Simulation summary

Calculations on a neutral Se-on-Te antisite (6-fold site) in a sheet of Sc2SeTe2 (35-atom cell) with HSE03 (remark: doubtful) yield a valence band maximum below the vacuum level of 5.74 eV. Calculations on Ga3AlN3As (P3m1) with DFT (LDA) yield a density of electronic states g(E) within roughly 0.4 eV on either side of the Fermi level of 0.138 states/eV per atom. With PBEsol+D3(BJ), we obtain for the (100) surface of In2S2Se (C2) (19.8 Å film) a valence band maximum below the vacuum level of 5.95 eV. Calculations on ZrGe₂SiO₈ (Cmmm, No. 65) with DFT-PBE yield a computed minimum direct energy gap of 2.268 eV. Calculations on ordered InP₀.₅As₀.₅(110) surface (I-42d, No. 122) (6.3 Å film) with DFT-PBEsol yield a specific surface energy of 0.66 J/m². With PBE+D3(BJ), we obtain for ordered InAs₀.₅Sb₀.₅(11-20) surface (P3m1, No. 156) (8.9 Å film) a computed minimum direct energy gap of 0.998 eV. In experiments on InAs0.5Sb0.5 (alloy, zinc blende, F-43m), the band gap is 0.11 eV (film, 5 K, magneto-infrared transmission). Calculations on Sn_Ti in a sheet of ordered TiCl₁.₅Br₁.₅ (1 in 8) with RPBE (remark: doubtful) yield an E_vac − EF of 5.05 eV. With vdW-DF-cx, we obtain for ZrSnSe₄ (P2/m, No. 10) a density of electronic states g(E) within roughly 0.2 eV on either side of the Fermi level of 0.244 states/eV per atom. With PET-OMat-S (machine-learned potential), we obtain for ZrTi₂Ta₂N₅ (Immm, No. 71) a V/N of 10.6 Å³ per atom. Calculations on Sc2AlGaN4 (Cm) with GW (G₀W₀@PBE) yield a computed electronic band gap of 2.15 eV. Calculations on Br_Se (next to 3 Ge) in ordered Sn₀.₅Ge₀.₅Se (Pmn2₁, No. 31) (1 in 16) with DFT (LDA) yield a computed HOMO-LUMO gap of 0.000 eV. Calculations on Sn₃Te₂(010) surface (P2₁/m, No. 11) (8.1 Å film) with DFT-PBE (remark: doubtful) yield a density of electronic states g(E) within roughly 0.2 eV on either side of the Fermi level of 0.302 states/eV per atom. With HSEsol, we obtain for zinc-blende AlP(110) surface (F-43m, No. 216) (5.8 Å film) a computed minimum direct energy gap of 1.227 eV. Experiment gives bulk AlP (cubic, F-43m) a smallest direct gap of 3.6 eV (4.2 K, at Γ point). Calculations on LiCoAs (P4/nmm, No. 129) with SevenNet-0 (machine-learned potential) yield a V/N of 14.4 Å³ per atom. With DFT-HSE06, we obtain for As_S (site 1 of 2) in a sheet of Hf₃S₅Se (20% As) (remark: doubtful) a total spin magnetic moment of the cell of 0.111 μB and a largest atomic spin magnetic moment of 0.029 μB. Calculations on ordered TiSi₀.₅Ge₀.₅ (P-6m2, No. 187) with rSCAN (remark: doubtful: it includes the strain energy of another functional's geometry) yield a heat of formation of -0.45 eV per atom.